DFT results

At the r²SCAN+U level, CoBeF4 [Cmcm, no. 63] shows a calculated smallest direct band-gap energy Eg,dir of 3.99 eV.
At the hybrid DFT (HSE06) level, NaAgS [Fddd] shows a calculated smallest direct band-gap energy Eg,dir of 3.04 eV.
At the r²SCAN+U level, VFeNiO5 [C2/c, no. 15] shows a calculated smallest direct band-gap energy Eg,dir of 2.07 eV.
According to HSEsol, MgTe (magnesium telluride) [P4_2/mnm, no. 136] has a calculated smallest direct band-gap energy Eg,dir of 3.27 eV, a calculated Eg (with SOC) of 3.02 eV, a ρ of 3.65 g cm⁻³ and a formation energy with respect to competing phases of 34 meV/atom. Measurements on MgTe (F-43m) find a band gap of 3.67 eV (2 K). Measurements on MgTe (wurtzite, P63mc) find a density of 3.85 g/cm³. Measurements on MgTe (zincblende, F-43m) find a band gap of 3.4 eV (direct, low temperature).
According to hybrid DFT (HSE06), BiTaO4 (bismuth tantalate) [Cmc2_1, no. 36] has a calculated smallest direct band-gap energy Eg,dir of 4.44 eV, a ρ of 8.96 g cm⁻³ and a formation energy with respect to competing phases of 21 meV/atom. In experiments on BiTaO4 (phase not stated), the density is 9.149 g/cm³ (from XRD lattice parameters). In experiments on BiTaO4 (P-1), the band gap is 3.06 eV (powder, UV-vis diffuse reflectance).
According to hybrid DFT (HSE06), AgF (silver fluoride) [C2/c, no. 15] has a calculated smallest direct band-gap energy Eg,dir of 1.62 eV. In experiments on AgF (Fm-3m), the smallest direct gap is 4.63 eV (single crystal, direct transition at zone centre).
According to hybrid DFT (HSE06), PbKCs2F6 [Fm-3m, no. 225] has a calculated smallest direct band-gap energy Eg,dir of 1.55 eV.
According to hybrid DFT (HSE06), VRb2OF4 [P4mm, no. 99] has a calculated smallest direct band-gap energy Eg,dir of 3.59 eV.
According to hybrid DFT (HSE06), WFeSn [F-43m] has a calculated smallest direct band-gap energy Eg,dir of 1.67 eV.
According to hybrid DFT (HSE06), CdNa2O2 [Pna2_1, no. 33] has a calculated smallest direct band-gap energy Eg,dir of 1.90 eV and a ρ of 4.41 g cm⁻³.
At the r²SCAN+U level, MnO (manganese(II) oxide) [Cmc2_1, no. 36] shows a calculated smallest direct band-gap energy Eg,dir of 1.08 eV.
According to hybrid DFT (HSE06), CaBe2F6 [C2] has a calculated smallest direct band-gap energy Eg,dir of 9.84 eV, a ρ of 2.41 g cm⁻³ and a formation energy with respect to competing phases of 45 meV/atom.
According to hybrid DFT (HSE06), InNa5S4 [I222, no. 23] has a calculated smallest direct band-gap energy Eg,dir of 3.15 eV.
According to hybrid DFT (HSE06), CuK3C4 [P4_2/mcm, no. 132] has a calculated smallest direct band-gap energy Eg,dir of 3.76 eV.
According to hybrid DFT (HSE06), TaKS3 [P6_3mc, no. 186] has a calculated smallest direct band-gap energy Eg,dir of 0.62 eV.
According to hybrid DFT (HSE06), RhBe3N3 [P6_3/mmc, no. 194] has a calculated smallest direct band-gap energy Eg,dir of 2.68 eV.